Calculated properties

formula; space group; system; method; remark; result; expt.
orthorhombic Hf4TiCr; Amm2; -; r2SCAN; -; cell volume per atom 19.6 A^3/atom; -
cubic Laves phase HoAl2; -; ε_[001] = +2.4%, uniaxial; PBEsol; "not the ground state; doubtful: the cells may differ in a second way, such as a distortion that only some of them made, so their differences needn't come from the stated change"; total magnetic moment per atom 1.23 μB per atom; unstrained HoAl2 (Fd-3m): saturation moment per atom = 3.05 μB (single crystal, 2 K, magnetization)
cubic KScHfTiO6; F-43m; -; MACE-MPA-0 (machine-learned potential); -; cell volume per atom 12.6 A^3/atom; -
tetragonal Ba2BiH; P4/nmm; -; evGW0@r²SCAN; -; calculated minimum vertical band gap 1.342 eV; -
tetragonal Ti2Rh; I4/mmm; -; LDA; -; "DOS within ~0.2 eV of E_F 0.455 states/eV per atom; average Fermi velocity 4.362 10⁵ m/s"; -
orthorhombic MnNi3Se2S2; Cmm2; constrained to the CoNi3Se2S2 lattice; HSE06; -; DOS within ~0.2 eV of E_F 0.334 states/eV per atom; -
GaB4AsSb4; Cm; -2.4% biaxial strain in the (001) plane; PBEsol; -; "DOS within ~0.2 eV of E_F 0.102 states/eV per atom; strain energy 12.59 meV atom⁻¹; half-trace of the in-plane stress tensor (compression negative) -4.153 GPa"; -
orthorhombic K2AgAuS2; Pmmn; -; PBEsol; -; cell volume per atom 24.3 A^3/atom; -
SrPd3Cu2; P6/mmm; -; PBEsol; -; DOS within ~0.2 eV of E_F 0.444 states/eV per atom; -
Sn3ZnTe4; R-3m; -; HSE06; -; DOS within ~0.2 eV of E_F 0.080 states/eV per atom; -
In4GaP5; I-4; -; OFR2; doubtful: it includes the strain energy of another functional's geometry; formation energy -0.34 eV atom⁻¹; -
trigonal Mn2Rh3P; P-3m1; -; r2SCAN; -; total magnetic moment per atom 1.67 μB per atom; -